Simulation summary

| crystal | space group | case | measured | method | remark | total magnetic moment per atom [Bohr magnetons per atom] |
|---|---|---|---|---|---|---|
| full-Heusler MnCo<sub>2</sub>Al | - | ε<sub>biax</sub> = +2.4% in the (111) plane, all other strains zero | unstrained MnCo2Al (Fm-3m): saturation moment per atom 1 μB | PBEsol+SOC | - | 1.01 |
| Co5As | Cmmm | - | - | WC | - | 0.98 |
| Mg2RuPtCu4 | I4/mmm | - | - | PBEsol | - | 0.04 |
| CeCuGe | P6<sub>3</sub>/mmc | +0.8% equibiaxial strain in (0001) | unstrained CeCuGe (P63/mmc): saturation moment per atom 0.4 μB (powder, 4.2 K, magnetization to 35 T extrapolated to zero field) | PBEsol | - | 0.31 |
| TiCr<sub>3</sub>N<sub>4</sub> | Pm-3m | - | - | PBEsol | not the ground state | 0.89 |
| CoMn<sub>2</sub>Ni | P4/mmm | at the lattice parameters of CoPt<sub>2</sub>Ni | - | HISS | - | 2.73 |
| KFeO<sub>6</sub>Cl | P312 | - | - | HSE06 | - | 0.22 |
| CaNi<sub>4</sub>O<sub>8</sub> | R-3m | uniaxially strained by -1.5% along [0001] | - | PBEsol+SOC | - | 0.14 |
| VSeBr | P2<sub>1</sub>/m | - | - | MN15-L | - | 0.67 |
| CuBi2MnO6 | C2/m | - | - | HISS | not the ground state | 0.40 |
| L10 MnPd | - | - | - | HSE12s | - | 0.00 |
| MnCo<sub>2</sub>Pb<sub>3</sub> | Cmmm | at the lattice parameters of MnCo<sub>2</sub>Sn<sub>3</sub> | - | PBEsol | - | 0.55 |
| TiAgF<sub>6</sub> | P-1 | +1% equibiaxial strain in (001) | - | BLYP | - | 0.12 |
| NiCo<sub>3</sub> | Pm-3m | - | - | LDA | - | 1.36 |
| GdScO<sub>2</sub> | R-3m | at 8 GPa | - | HSE06 | - | 1.75 |
| VFeCoGa | F-43m | -1.6% equibiaxial strain in (001) | - | SCAN | - | 0.25 |
| Cs<sub>2</sub>MnCl<sub>5</sub>Br | I4mm | - | - | SCAN+rVV10 | - | 0.33 |
| Ta5Co | P2/m | - | - | PBEsol | doubtful: it relaxed to a cell whose proportions differ from the given one's by over 8% | 0.09 |
| ErIrSi<sub>3</sub> | I4mm | - | - | LDA (VWN) | - | 0.48 |
| EuMg2Ag | Cmcm | - | - | r2SCAN | - | 1.83 |
| WFe<sub>3</sub> | Pm-3m | - | - | OFR2 | - | 0.55 |
| BaCrNiAs<sub>2</sub> | I-4m2 | at 4 GPa | - | vdW-DF-cx | - | 0.39 |
| ZnMnO<sub>3</sub> | R-3 | - | - | optPBE-vdW | - | 0.60 |
| Rh<sub>4</sub>Ni | C2/m | - | - | AM05 | - | 0.13 |